Computed values

compound & symmetry & case & functional & remark & result & observed \\
\hline
BaPd₃Ge (barium palladium germanide) & I4mm, #107 & - & DFT-PBEsol & - & E_form -0.59 eV per atom & - \\
FeRu₄CoAl₆ intermetallic & Amm2, #38 & - & DFT-PBEsol & not the ground state & V/N 12.7 Å³ per atom & - \\
C₄H₁₂Br₄FeAs & F-43m, #216 & at a pressure of 2 GPa & mBEEF & - & harmonic mean of the directional hole effective masses 0.999 m0; largest atomic spin magnetic moment 3.844 μ_B & - \\
C₆H₁₈F₂N₂Pd & C2/m, #12 & - & mBEEF & doubtful: it includes the strain energy of another functional's geometry & E_form -0.40 eV per atom & - \\
C₅FeO₅ & C2/c, #15 & at a pressure of 6 GPa & rVV10 & - & calculated lowest direct bandgap 3.213 eV & - \\
Zr₂SnSe₆ (zirconium tin selenide) & P-31m, #162 & - & PET-OMat-S+D3(BJ) (machine-learned potential) & - & E_form -0.96 eV per atom & - \\
B2 NiTi & Pm-3m, #221 & at a pressure of 8 GPa & PET-MAD-S 1.6 (machine-learned potential) & - & V/N 12.7 Å³ per atom & NiTi (P21/m) at ambient pressure: volume = 13.70 Å³/atom (diffraction) \\
In₃CuO (indium copper oxide) & P4/mbm, #127 & - & DFT-r2SCAN & - & E_form -0.16 eV per atom & - \\
ordered Ca₂Sn₀.₇₅Ge₀.₂₅P₂ & P1, #1 & - & AK13 & - & calculated band gap Eg 1.55 eV & - \\
LaCoPb intermetallic & P4/nmm, #129 & - & MACE-MPA-0 (machine-learned potential) & - & E_form -0.25 eV per atom & - \\
Y2Pd6Al & C2/m & - & SG4 & - & E_form -0.83 eV per atom & - \\
Ni₇Au₂ intermetallic & P-31m, #162 & - & DFT-PBEsol & - & magnetic moment per atom 0.43 μ_B/atom & - \\